r2SCAN meta-GGA run on Sr₂RuRhO₆ (space group R-3) finished: E_form = -2.02 eV per atom
DFT (PBEsol) run on Pd₂NiGa (space group P4/mmm) finished: E_form = -0.40 eV per atom
DFT (PBEsol) run on HfTiAg3 (space group P4mm) finished: E_form = -0.06 eV per atom
MS-PBEl run on CuCoGe (space group P-62m) (remark: doubtful: it includes the strain energy of another functional's geometry) finished: E_form = -0.07 eV per atom
PET-OMat-S (machine-learned potential) run on Zr₂MnZn (space group P4/mmm) finished: E_form = -0.15 eV per atom
HSE06 hybrid DFT run on Zn₂CdHgSe₄ (space group I-42m) finished: E_form = -0.69 eV per atom
HSE06 hybrid DFT run on NbC (columbium carbide) (space group P-6m2) finished: E_form = -0.22 eV per atom [measured: NbC (fcc, Fm-3m): formation enthalpy = -139.8 kJ/mol (298 K)]
PET-OMat-S (machine-learned potential) run on Mn₄NbGa₃ (space group I4/mmm) finished: E_form = -0.14 eV per atom
r2SCAN meta-GGA run on Pd₃Al₅ (space group Pmmm) finished: E_form = -0.62 eV per atom
r²SCAN+D3(BJ) run on Ga4SnSb2Te (space group Fmm2) finished: E_form = -0.17 eV per atom
DFT-LDA run on KMnAs (space group P4/nmm) (remark: not the ground state; doubtful: it includes the strain energy of another functional's geometry) finished: E_form = -0.24 eV per atom
rev-vdW-DF2 run on ScAsSeTe₂ (space group R-3m) finished: E_form = -0.72 eV per atom
rSCAN run on CdIn₂S₄ (cadmium thioindate) (space group R-3m) (remark: doubtful: it includes the strain energy of another functional's geometry) finished: E_form = -0.71 eV per atom
PET-OMat-S (machine-learned potential) run on MgZn3S3Te (space group P3m1) finished: E_form = -0.83 eV per atom
r2SCAN meta-GGA run on SrCaTi₂N₄ (space group P4mm) finished: E_form = -1.65 eV per atom
SevenNet-0 (machine-learned potential) run on Hf₂Ni₄ZnAl (space group P-3m1) finished: E_form = -0.55 eV per atom
PET-MAD-S 1.6 (machine-learned potential) run on Pb₅Sn₂Te₇ (space group Immm) finished: E_form = -0.45 eV per atom
r2SCAN meta-GGA run on TiNbBi (space group P4/nmm) finished: E_form = -0.05 eV per atom
r2SCAN meta-GGA run on Ba₂AlBiO₆ (space group Fm-3m) finished: E_form = -2.49 eV per atom
MACE-MPA-0+D3(BJ) (machine-learned potential) run on C₂H₇N₃O₂ (space group P-1) finished: E_form = -0.40 eV per atom
r2SCAN meta-GGA run on Pd₃Ga₇ (space group Im-3m) finished: E_form = -0.41 eV per atom
OFR2 run on NbAuGa (space group P-6m2) finished: E_form = -0.21 eV per atom
rVV10 run on Cu₂GeS₂Te (space group Imm2) (remark: doubtful: it includes the strain energy of another functional's geometry) finished: E_form = -0.28 eV per atom
HSE06 hybrid DFT run on Ge₂In₂S₅ (space group P-3m1) (remark: doubtful: it includes the strain energy of another functional's geometry) finished: E_form = -0.39 eV per atom
r2SCAN meta-GGA run on CuAlSSe (space group Pc), P1 site ordering, fraction of unlike pairs = 50% finished: E_form = -0.87 eV per atom
MS-B86bl run on In₂FeCo₉N₃ (space group P-3m1) finished: E_form = 0.04 eV per atom
MACE-MPA-0 (machine-learned potential) run on MoRu₆Co (space group Cmm2) finished: E_form = 0.02 eV per atom
DFT-LDA run on K₂ScH₅ (space group P4/mmm) finished: E_form = -0.32 eV per atom
r2SCAN meta-GGA run on Li₈TiSnO₈ (space group Amm2) finished: E_form = -2.35 eV per atom
rVV10 run on La3Se4 (space group R-3m) finished: E_form = -1.89 eV per atom [measured: La3Se4 (I-43d): formation enthalpy = -1340 kJ/mol (298 K)]
r²SCAN-L run on MnMoP₂ (space group P6₃/mmc) (remark: doubtful) finished: E_form = -0.60 eV per atom
r2SCAN meta-GGA run on FrAgCu₂S₂ (space group C2/c), P-1 ordering finished: E_form = -0.59 eV per atom